Computed values

Nb4W5 intermetallic [P-3m1, #164] | hybrid DFT (HSE06) | lowest optical phonon at the zone centre (negative if imaginary) 114.9 cm⁻¹
Co6N [P-31m], spins ferromagnetic | DFT-PBEsol | formation energy 0.02 eV/atom
indium calcium germanide (In2CaGe) [Fm-3m, #225] | vdW-DF-C09 | formation energy -0.21 eV/atom
Pb3Zr3C4Ge2 [Pmm2, #25] | DFT-PBEsol | density 7.339 g/cm³ | mean distance to the nearest neighbour 2.330 Å | lattice constant a 3.645 Å | lattice constant b 3.655 Å | lattice constant c 18.49 Å | mean distance from the Zr site to its first shell of neighbours 2.372 Å
lutetium iridium iron boride (LuIrFeB2) [I-4m2, #119] | HISS | volume 12.9 Å³/atom
Ti2Fe2Rh2SiAl [P-4m2, #115] | BEEF-vdW | volume 13.1 Å³/atom
chromium cobalt nickel boride (Cr4CoNiB4) [Pmmm, #47] | DFT (r2SCAN) | volume 8.6 Å³/atom
manganese chromium selenide (Mn2CrSe4) [P-42m, #111], on the lattice of Cu2CrSe4 | M06-SX (remark: doubtful) | largest spin moment on one atom 4.002 μB
SnRb2H5F [I4mm, #107], +2.25% uniaxial strain along [100] | DD-r²SCANH | calculated smallest direct gap 4.775 eV | median energy of the optical transitions 10.40 eV
MoTaHf4Zr2Ge4 [I4mm, #107] | optB88-vdW | density of states within about 0.4 eV of the Fermi level 0.684 states/eV per atom
Au5NiBi [P4/mmm] | LDA (VWN) | calculated band gap 0.00 eV
Pd2In intermetallic [C2/m, #12] | BEEF-vdW | formation energy -0.50 eV/atom [experiment: Pd2In (Pnma): formation enthalpy = -181.2 kJ/mol (powder, 320 K, liquid-tin solution calorimetry)]
iridium lead boride (Ir3PbB) [R-3m, #166] | MACE-MPA-0 (machine-learned potential) | shear modulus (Hill average) 80.12 GPa | Young's modulus (Hill average) 214.0 GPa | elastic constant C11 362.0 GPa | elastic constant C12 187.2 GPa | elastic constant C13 139.7 GPa | elastic constant C33 309.8 GPa
Al [P6/mmm, #191] | hybrid DFT (HSE06) | volume 17.0 Å³/atom [experiment: Al (Fm-3m): volume = 16.41 Å³/atom (diffraction)]
SnPSe [Pnna, #52] | N12-SX | calculated band gap 1.96 eV
Ti6PtIn [Pm-3], at 1.5 GPa | DFT-PBEsol | calculated band gap 0.00 eV
Sb2Te3 [Fdd2] | DFT-PBEsol | lattice constant a 13.18 Å | lattice constant b 13.73 Å | lattice constant c 7.063 Å | density 6.510 g/cm³ | mean distance to the nearest neighbour 2.957 Å [experiment: Sb2Te3 (R-3m): density = 6.5 g/cm³ (300 K)]
Co2P2O7 [P21/c] | PBEsol+DMFT | largest lasting moment of a d shell in the paramagnet 2.907 μB | largest instantaneous moment of a d shell 2.924 μB
strontium palladium oxide (SrPd2O6) [P-31m, #162] | DFT (r2SCAN) | density 5.273 g/cm³ | mean distance to the nearest neighbour 2.022 Å | lattice constant a 5.175 Å | lattice constant c 5.385 Å | mean distance from the Pd site to its 6 nearest neighbours 1.961 Å
MgTiPd4 intermetallic [Cmmm, #65], on the lattice of MgTiAu4 | hybrid DFT (HSE06) | calculated band gap 0.00 eV
CoRu2Pd [P4/mmm] | DFT-PBEsol | elastic constant C12 157.1 GPa | elastic constant C13 220.3 GPa | elastic constant C33 392.4 GPa | elastic constant C44 187.9 GPa | largest spin moment on one atom 0.896 μB | magnetocrystalline anisotropy (positive for an easy axis) -0.018 meV/atom
K2Li2HfTe4 [C2/m] | HISS | volume 30.1 Å³/atom
TaPd8 intermetallic [I4/mmm, #139] | DFT (r2SCAN) | elastic constant C33 247.7 GPa | elastic constant C44 98.69 GPa | Poisson's ratio (Hill average) 0.347 | longitudinal speed of sound in a polycrystal 4.775 km/s | transverse speed of sound in a polycrystal 2.310 km/s | elastic Debye temperature 313.2 K
barium aluminum oxide (BaAlO3) [Pm-3m, #221], on the lattice of BaInO3 | DFT (r2SCAN) | density of states within about 0.2 eV of the Fermi level 1.126 states/eV per atom | shear modulus (Hill average) 29.52 GPa | Young's modulus (Hill average) 73.52 GPa | elastic constant C11 64.28 GPa | elastic constant C12 40.06 GPa | elastic constant C44 52.78 GPa